Calculated properties

Q: What does r²SCAN give for tetragonal CaTiO3 (I4/mcm) (-2% uniaxial strain along [110]) (remark: doubtful)?
A: The hole mass (harmonic mean over directions) is 0.688 m_e.

Q: What does revTPSS give for TiNbCrN3 (P3m1, trigonal) (on the lattice of TiNbMoN3)?
A: The density of states within about 0.2 eV of the Fermi level is 0.348 states/eV per atom, the spin polarisation near the Fermi level is -13.35 % and the largest spin moment on one atom is 2.570 μB.

Q: What does PBE+D3 give for CuGaO2 (R3m, rhombohedral) (at 1.5 GPa)?
A: The volume is 12.2 Å³/atom.
In experiments on CuGaO2 (R-3m) at ambient pressure, the volume is 11.32 Å³/atom (diffraction).

Task: estimate the LDA result for ZnZrI6 (R3).
Answer: volume 33.8 Å³/atom

Q: What does LDA give for Cu?
A: The elastic constant C44 is 115.0 GPa, the Poisson's ratio (Hill average) is 0.341, the longitudinal speed of sound in a polycrystal is 5.536 km/s, the transverse speed of sound in a polycrystal is 2.719 km/s and the elastic Debye temperature is 409.8 K.
As measured, it has a C44 of 75.4 GPa (fcc), a Poisson's ratio of 0.34 (isotropic), a longitudinal speed of sound of 4.6 km/s (commercially pure copper M2), a transverse speed of sound of 2325 m/s (298 K, annealed) and a Debye temperature of 343 K (compiled low-temperature limit).

Task: estimate the GGA-PBEsol result for SnSiC2 (P-4m2) (+1% biaxial strain in the (100) plane).
Answer: lowest optical phonon at the zone centre (negative if imaginary) 228.6 cm⁻¹, mean electronic relative permittivity 8.605 and long-wavelength refractive index (mean over directions) 2.933

Q: What does GGA-PBEsol give for antifluorite Li2Se (+1% biaxial strain in the (110) plane)?
A: The volume is 17.8 Å³/atom.
In experiments on unstrained Li2Se (Fm-3m), the volume is 18.05 Å³/atom (diffraction).

Task: estimate the BLYP result for Au2CuSn3 (C2/m, monoclinic) (-2.4% biaxial strain in the (100) plane).
Answer: density of states within about 0.4 eV of the Fermi level 0.408 states/eV per atom, energy relative to the unstrained cell 6.368 meV/atom and mean in-plane stress, positive in tension -1.917 GPa

Q: What does r²SCAN give for PtNiSi2 (Pmc21, orthorhombic) (at 5 GPa)?
A: The volume is 13.1 Å³/atom.

Task: estimate the PBE+D3(BJ) result for W3MoS4Se4 (Pmm2) (+2% biaxial strain in the (010) plane).
Answer: longest distance from W to its first shell of neighbours 2.534 Å and strain normal to the (010) plane -0.690 %

Task: estimate the rev-vdW-DF2 result for B4N3P (P-6m2, hexagonal).
Answer: calculated smallest direct gap 0.212 eV

Q: What does SevenNet-l3i5+D3(BJ) (machine-learned potential) give for LaBiAl2O6 (I-42m, tetragonal)?
A: The volume is 10.8 Å³/atom.